Simulation summary

Bi4S3Te3 (P2/m)
functional: MACE-MPA-0+D3(BJ) (machine-learned potential)
bulk modulus: 38 GPa

GeCrTe3, sheet, in-plane εxx = εyy = +3.6%
functional: revPBE
net magnetization: 0.60 μ_B/atom

rock-salt AgI
functional: r2SCAN meta-GGA
mass per unit volume: 6.793 g/cm3
average nearest-neighbour interatomic distance: 3.062 Å
a-axis lattice constant: 6.123 Å
average distance from the I site to its 6 nearest neighbors: 3.062 Å
experiment: AgI (β, wurtzite, P63mc): density 5.67 g/cm³

Hg2SeTe (C2/m)
functional: PET-MAD-S 1.6 (machine-learned potential)
mean atomic volume: 28.7 Å3/atom

FeAsS (P21/c), (001) in-plane biaxial strain of -0.75%
functional: DFT (PBEsol)
mean atomic volume: 13.7 Å3/atom
experiment: unstrained FeAsS (P21/c): volume 14.62 Å³/atom (diffraction)

InGaAs2 (P3m1), (10-10) in-plane biaxial strain of -1%
functional: DFT (PBE)
c lattice constant: 6.877 Å
mass per unit volume: 5.271 g/cm3
average nearest-neighbour interatomic distance: 2.528 Å
shortest In–X distance (X in the first shell): 2.615 Å
maximum first-shell bond length around indium: 2.661 Å
strain along the (10-10) plane normal: 0.711 %

KMoIn2F6 (Fm-3m)
functional: DFT (PBE)
maximum spin magnetic moment on a single atom: 2.524 Bohr magnetons

CaGeF4 (P4/nmm)
functional: PBE+D3(BJ)
computed minimum direct band gap: 4.238 eV